DFT results

We ran r2SCAN+U on K2ScCrO4 (space group P2/m) and found that its magnetic moment is 0.00 μB/atom.
We ran r2SCAN+U on Tl3MnV2F9 (space group P-3m1) and found that its magnetic moment is 0.33 μB/atom.
We ran r2SCAN+U on BaCo2(PO4)2 (space group P21/c) and found that its magnetic moment is 0.00 μB/atom.
When VAg2Cl5 (space group Imm2, no. 44) is calculated with r2SCAN+U+rVV10, the magnetic moment is 0.00 μB/atom.
We ran r2SCAN+U on W2P3O12 (space group R-3, no. 148) and found that its magnetic moment is 0.00 μB/atom.
We ran r2SCAN+rVV10 on Cr2Se9 (space group C2/c, no. 15) and found that its magnetic moment is 0.00 μB/atom.
We ran r2SCAN on ZrY4Si3 (space group P-31m, no. 162) and found that its magnetic moment is 0.02 μB/atom.
We ran r2SCAN on Ti5As3 (space group P63/mcm, no. 193) and found that its magnetic moment is 0.18 μB/atom.
We ran r2SCAN+U on CoLiPO4 (space group C2/c, no. 15) and found that its magnetic moment is 0.00 μB/atom. When CoLiPO4 (olivine, orthorhombic, Pnma) is measured, the saturation moment per atom is 0.5143 μB (along b, pulsed-field magnetization).
When IrCoBaO6 (space group P312, no. 149) is calculated with r2SCAN+U, the magnetic moment is 0.00 μB/atom.
When SnZr2 (space group P4/nmm, no. 129) is calculated with r2SCAN, the magnetic moment is 0.00 μB/atom.
When Mn2TaZr (space group P4/mmm, no. 123) is calculated with r2SCAN, the magnetic moment is 0.14 μB/atom.